Q: What does r²SCAN+rVV10 give for cubic BaZrSe3 [#221]?
A: The ΔHf is -1.87 eV/atom.

Q: What does r²SCAN+rVV10 give for Nb2Fe2SnTe [I-42d]?
A: The theoretical band gap Eg is 0.82 eV.

Q: What does HSE06 give for Ag2BeSiS4 [I-4]?
A: The theoretical band gap Eg is 3.39 eV.

Task: estimate the HSE06 result for monoclinic RhSnS [#14].
Answer: theoretical minimum direct band gap 0.93 eV

Q: What does r²SCAN give for tetragonal SrLaCd [#127]?
A: The mean atomic volume is 37.9 Å^3/atom.

Task: estimate the HSE06 result for hexagonal Hf2Br3Cl3 [#189].
Answer: theoretical band gap Eg 0.00 eV

Task: estimate the r²SCAN result for cubic LaNi [#225].
Answer: ΔHf -0.14 eV/atom
Experiment gives LaNi (Cmcm) a formation enthalpy of -49.6 kJ/mol (298 K, high temperature calorimetry).

Q: What does r²SCAN give for tetragonal V2MoO6 [#136]?
A: The ΔHf is -2.45 eV/atom.

Q: What does HSE06 give for tetragonal Ba2FeWO6 [#99]?
A: The net magnetization is 0.00 μB/atom.

Q: What does PBE give for magnesiochromite (MgCr2O4)?
A: The incompressibility is 170 GPa.
In experiments on it, the bulk modulus is 189 GPa (spinel).

Q: What does PBE give for Sr2InSbO6 [P21/c]?
A: The mean atomic volume is 13.9 Å^3/atom.

Task: estimate the PBE result for NdTl [P4/mmm].
Answer: mean atomic volume 29.7 Å^3/atom
Measurements on NdTl (Pm-3m) find a volume of 28.49 Å³/atom (diffraction).

Task: estimate the r²SCANh result for hexagonal Li4Be3Ge2O9 [#185].
Answer: net magnetization 0.00 μB/atom

Task: estimate the r²SCAN+U result for rhombohedral Li7Fe6O13 [#148] (remark: the magnetic order is undecided).
Answer: net magnetization 0.04 μB/atom

Q: What does r²SCAN+rVV10 give for tetragonal Rb4Mn3Cl4F8 [#139]?
A: The density is 2.89 g/cm3, the formation energy ΔEcp relative to the most competing phases is 159 meV atom⁻¹ and the cohesive energy per atom is 3.89 eV/atom.

Task: estimate the HSEsol result for Ca2TmAgTe4 [Cmmm].
Answer: ΔHf -1.42 eV/atom